Crystal & Space group & System & Functional & Remark & Result & experiment \\
\hline
B$_2$ClBr$_5$ & Pm & 4 GPa & HSE06+D3 & - & computed band-gap energy 4.5 eV & - \\
LaFBr$_2$ & R3m & lattice fixed to that of LaFI$_2$ & HSE06+D3 & - & harmonic average of the effective mass of holes over crystal directions 2.260 m_e & - \\
N & R-3c & +2.4% shear strain between [1-100] and [11-20] & evGW0@r²SCAN & - & computed band-gap energy 14.2 eV & N2 (Pa-3): optical gap = 8.5 eV (film, 6 K, VUV absorption) \\
Mg$_3$La$_3$Pt$_2$Zn & P-62m & - & r²SCAN & - & cell volume per atom 24 Å^3/atom & - \\
C$_{10}$H$_6$S$_2$ & P-1 & lattice fixed to that of C$_{10}$H$_6$Se$_2$ & r²SCAN+D3(BJ) & doubtful & harmonic average of the effective mass of holes over crystal directions 3.390 m_e & - \\
PdAu$_8$ & I4/mmm & - & MACE-MPA-0 (machine-learned potential) & - & Voigt–Reuss–Hill shear modulus 25.36 GPa; Hill-averaged Young's modulus 71.70 GPa; elastic stiffness coefficient c$_{11}$ 179.4 GPa; elastic stiffness coefficient c$_{12}$ 109.0 GPa; elastic stiffness coefficient c$_{13}$ 127.8 GPa; elastic stiffness coefficient c$_{33}$ 159.5 GPa & - \\
Mn$_2$HfTeO$_8$ & Cmmm & - & PBEsol+DMFT & - & computed band-gap energy 0.5 eV & - \\
Ag$_2$GeS$_3$ & Cmc2$_1$ & under biaxial strain of +1.6% in the (100) plane & r²SCAN & - & conduction-band effective mass 0.17 m_e & - \\
C$_2$H$_5$F$_6$N$_2$Bi & P2$_1$/c & - & HSE06+D3 & - & computed minimum direct band gap 4.665 eV & - \\
InGaCdO$_4$ & R3m & - & GGA-PBEsol & - & computed minimum direct band gap 0.645 eV & - \\
B1 CdSe & - & uniaxial strain ∥ [001]: +1.5%, transverse dimensions constant & HSE & doubtful & computed minimum direct band gap 1.644 eV & unstrained CdSe (P63mc): band gap = 1.74 eV (300 K) \\
BaSrHf₂O₆ & #121 & - & GGA-PBEsol & - & ρ$_{calc}$ 8.020 g/cm^3; average nearest-neighbor distance ⟨d$_{NN}$⟩ 2.205 angstrom; a 5.804 angstrom; cell length c 8.334 angstrom; mean Hf-site bond distance (CN = 6) 2.083 angstrom & - \\
Hf$_3$S$_4$Te$_2$ & P3m1 & - & MACE-MPA-0 (machine-learned potential) & doubtful: it includes the strain energy of another functional's geometry & formation enthalpy -1.3 eV per atom & - \\
LiAlSe2 & Aem2 & - & DFT-LDA & doubtful & harmonic average of the effective mass of holes over crystal directions 0.977 m_e & - \\
CSe2 & Pnma & - & MGGAC & - & harmonic average of the effective mass of holes over crystal directions 1.715 m_e & - \\
Hf3MoN3 & R3m & at 6 GPa & PBEsol+DMFT & - & computed band-gap energy 0.0 eV & - \\
YRu$_2$Cd$_3$ & P6/mmm & 10 GPa & GGA-PBEsol & - & cell volume per atom 18 Å^3/atom & - \\
WSSe & P-6m2 & - & HSE & - & computed band-gap energy 1.2 eV & WSSe (P3m1): optical gap = 1.9 eV (film, 1 layer, 0 K, photoluminescence) \\
KRuF6 & R-3 & - & GGA-PBEsol & - & harmonic average of the effective mass of holes over crystal directions 5.526 m_e; largest local magnetic moment (spin contribution) 2.085 Bohr magnetons; median optical excitation energy 7.634 eV & - \\
WMo$_2$NbSe$_8$ & P3m1 & - & rVV10 & - & cell volume per atom 22 Å^3/atom & - \\
GdBi2O4Cl & P4/mmm & -1% biaxial strain in the (001) plane & HSE & - & wavenumber of the lowest-lying optical phonon at the Brillouin zone centre (negative if imaginary) 58.01 1/cm & - \\
RuIr$_7$ & Fm-3m & - & vdW-DF3-opt1 & - & DOS within ~0.2 eV of E$_F$ 0.976 states/eV per atom & - \\
CuRhAl$_4$ & Cmmm & - & r²SCAN & - & ρ$_{calc}$ 5.395 g/cm^3; average nearest-neighbor distance ⟨d$_{NN}$⟩ 2.601 angstrom; a 4.541 angstrom; lattice parameter b 8.099 angstrom; cell length c 4.593 angstrom; mean Cu-site bond distance (CN = 14) 2.819 angstrom & - \\
Ti$_3$WCoAl$_5$ & P4mm & - & EAM (force field) & doubtful: it relaxed to a cell whose proportions differ from the given one's by over 8%; without LO-TO splitting & highest optical phonon frequency at Γ 291 1/cm & - \\